Simulation summary

potassium tetrafluoroargentate (KAgF4) (I4/mcm, #140), Cd_Ag center, 1/4 substitution
functional: HLE17
total spin moment ms of the cell: 1.008 μ_B
largest local spin magnetic moment μ_spin: 0.202 μ_B

MgPtSn (P-62m), Al substituting for Pt (next to 3 Mg and 6 Sn), 1 in 9
functional: DFT-r2SCAN
remark: doubtful
ΔE_sub: 2.37 eV

N2TiV2W (Imm2, #44), (100) surface plane, film 3.9 angstroms in thickness
functional: DFT-HSE06
theoretical VBM–CBM gap: 0.00 eV

RhSn2 (I4/mcm), Ge substituting for Sn, 1 in 16
functional: PBEsol+DMFT
long-time d-shell moment in the paramagnet (maximum over sites): 0.054 μ_B
maximum equal-time d-shell moment: 1.161 μ_B

Ge4Mo9Si2W (P1, #1), W_Mo^0 center (site 2 of 8), periodic cell with 32 atoms
functional: DFT-HSE06
DOS near EF (about ±0.4 eV): 0.474 states/eV per atom

awaruite (FeNi3)
functional: WC
DOS near EF (about ±0.4 eV): 0.831 states/eV per atom
DOS spin polarization near EF: -60.45 %
largest local spin magnetic moment μ_spin: 2.841 μ_B
experimental value: ordered moment = 2.75 μB (for Fe, neutron diffraction)

η-carbide-type Cu2OTi4, B_O center, 1/4 substitution
functional: DFT-r2SCAN
DOS near EF (about ±0.4 eV): 0.614 states/eV per atom
DOS spin polarization near EF: -6.96 %
total spin moment ms of the cell: 9.651 μ_B
largest local spin magnetic moment μ_spin: 0.461 μ_B

CuLa2Si2 (C2/m, #12), (010) surface plane, film 6.3 angstroms in thickness
functional: HISS
vacuum work function: 3.31 eV

YVO3 (Pnma), Pb substituting for Y, 1 in 8
functional: DFT-r2SCAN
DOS near EF (about ±0.4 eV): 0.280 states/eV per atom
DOS spin polarization near EF: 100 %
total spin moment ms of the cell: 15 μ_B
largest local spin magnetic moment μ_spin: 1.582 μ_B

Al3As4GaIn2Sb2 (P1, #1)
functional: DFT-PBEsol
remark: doubtful: it relaxed to a cell whose proportions differ from the given one's by over 8%
V/N: 26.4 Å³ per atom

ordered Hf0.375Zr0.625N (R-3m, #166), F_N center (next to 3 Hf and 3 Zr), 1/16 substitution
functional: N12
ΔE_sub: 0.34 eV

Ag2CdP2S6 (C2/c), sheet, 2 layers
functional: HSE06+D3
E_vac − E_CBM: 3.71 eV

CsLaTe2 (R-3m, #166), (11-20) surface plane, film 11.7 angstroms in thickness
functional: DFT-r2SCAN
specific surface energy: 0.44 J/m²

AsNV2 (P6_3/mmc, #194), (11-20) surface plane, film 4.6 angstroms in thickness
functional: DFT-HSE06
remark: doubtful: it includes the strain energy of another functional's geometry
specific surface energy: 1.39 J/m²

Mn3PtN (P-4m2), neutral Mn vacancy (site 2 of 2), 40-atom cell
functional: DFT-r2SCAN
DOS near EF (about ±0.4 eV): 0.392 states/eV per atom
DOS spin polarization near EF: 1.02 %
total spin moment ms of the cell: 4.093 μ_B
largest local spin magnetic moment μ_spin: 3.490 μ_B

BiNiO4 (I4_1md, #109), (110) surface plane, film 9.5 angstroms in thickness
functional: HISS
remark: doubtful: this k-mesh is coarse for a metal
ionization potential (IP): 8.51 eV